DFT results

We ran MACE-MPA-0 (machine-learned potential) on γ-trisilicon tetranitride (+3% biaxial strain in the (111) plane, other dimensions held) (remark: without LO-TO splitting) and found that its highest optical phonon frequency at Γ is 869 cm⁻¹. Experiment gives unstrained Si3N4 (P63/m) a highest zone-centre phonon of 1047 cm⁻¹ (Raman). When In₆P₄SbAs (space group Cm) (+1.5% biaxial strain in the (010) plane) is calculated with PBEsol (remark: without LO-TO splitting), the highest optical phonon frequency at Γ is 308 cm⁻¹. When ZrRh₂Au (space group P4/mmm) (on the lattice of ZrRh2Cu) is calculated with r2SCAN (remark: without LO-TO splitting), the highest optical phonon frequency at Γ is 241 cm⁻¹. When Mg₄Se₃O (space group P4̄3m) is calculated with HSE06 (remark: without LO-TO splitting), the highest optical phonon frequency at Γ is 408 cm⁻¹.